1. Cd2Zn2S3Se in P3m1, on the lattice of Mg2Zn2S3Se: HSE03 calculated band gap 2.33 eV
2. YV2O6 in P-31m: TPSS calculated band gap 0.00 eV
3. ordered Sn0.75Si0.25SSe in P2/m, in the Sn3GeS4Se4 lattice: evGW0@r2SCAN calculated band gap 1.63 eV
4. VMnFeGa in F-43m, +3.6% uniaxial strain along [111], other dimensions held: PBEsol+DMFT calculated band gap 0.00 eV
5. MnFe2PtNi2 in P4mm, ε_biax = +2% in the (001) plane: PBEsol+SOC (remark: doubtful) calculated band gap 0.00 eV
6. V4ZnC2As in P-6m2, -0.75% strain applied along the [11-20] axis: DFT-PBEsol calculated band gap 0.00 eV
7. Ba2TiSnO6 in P4/mmm, +1.5% strain applied along the [001] axis: DFT-r2SCAN calculated band gap 2.22 eV
8. YIr2P2 in P4/nmm: DFT-HSE06 calculated band gap 0.00 eV
9. LaBiO4 in C2/c, +1% strain applied along the [010] axis: DFT-PBEsol calculated band gap 0.93 eV
10. TiCo2Al5 in P2/m: HSE12s calculated band gap 0.00 eV
11. C12H32N2O9 in C2: HSE06+D3(BJ) calculated band gap 6.77 eV
12. Ti2Ta2Nb2C3 in C2/m: TASK calculated band gap 0.00 eV
13. Hf3Co6B3Si2Ge in Fmm2, -2.25% biaxial strain in the (001) plane, other dimensions held: DFT-HSE06 calculated band gap 0.00 eV
14. Ag2Cu7 in P-31m: DFT-r2SCAN calculated band gap 0.00 eV
15. Ge5Si2 in R3m, at 6 GPa: GFN1-xTB (tight binding) (remark: doubtful: the gap is so narrow that the bands may be crossed or inverted) calculated band gap 0.11 eV
16. C8H20Cu2I2N4S4 in P-1: r2SCAN+D3(BJ) calculated band gap 2.18 eV
17. Cd2Ga2O5 in R3m, shear strain of +3.6% between the [0001] and [11-20] directions: PBEsol+D3(BJ) calculated band gap 0.00 eV
18. Y6FeSb2 in P-62m: DFT-HSE06 calculated band gap 0.00 eV
19. 21H-SiC, ε_biax = -1.5% in the (0001) plane: DD-RSH-CAM calculated band gap 2.71 eV; vs experimental value: unstrained SiC (hexagonal, c = 1.5117 nm, P63mc): band gap = 2.86 eV (300 K)
20. ordered Mg0.5Cd0.25Hg0.25Te in I-4: WC calculated band gap 1.07 eV
21. ordered Sr0.2Ca0.8Ag in P4/mmm, +1% biaxial strain parallel to (001), zero out-of-plane strain: DFT-HSE06 calculated band gap 0.00 eV
22. Mg2SnSiN4 in I-4, -3% biaxial strain in the (001) plane: vdW-DF2 calculated band gap 2.03 eV
23. Hf2RuAl3 in P63/mmc, +3.6% uniaxial strain along [11-20]: DFT (LDA) calculated band gap 0.00 eV
24. CaAu4In2Sn in R-3m: WC calculated band gap 0.00 eV
25. ordered LaCo2In0.5Ga1.5 in P-4m2: DFT-PBEsol calculated band gap 0.00 eV
26. In3Al4P4As3 in R3m, at 4.5 gigapascals: DFT-PBEsol calculated band gap 0.38 eV
27. C34H44 in P-1, at 4.5 gigapascals: HSE06+D3 calculated band gap 1.84 eV
28. NaAlS2 in R3m: r2SCAN50 calculated band gap 5.93 eV
29. layered LiNiO2 in R-3m, at 8 gigapascals: DFT-r2SCAN calculated band gap 0.00 eV; vs experimental value: LiNiO2 (R-3m) at ambient pressure: band gap = 0.4 eV (powder)
30. BaTiS4 in C2/c: PBEsol0 calculated band gap 3.00 eV
31. CoIr3 in I4/mmm, in the CoPt3 lattice: DFT-HSE06 calculated band gap 0.00 eV
32. WSBr4 in P-1, at 0.5 gigapascals: DD-r2SCANH calculated band gap 2.68 eV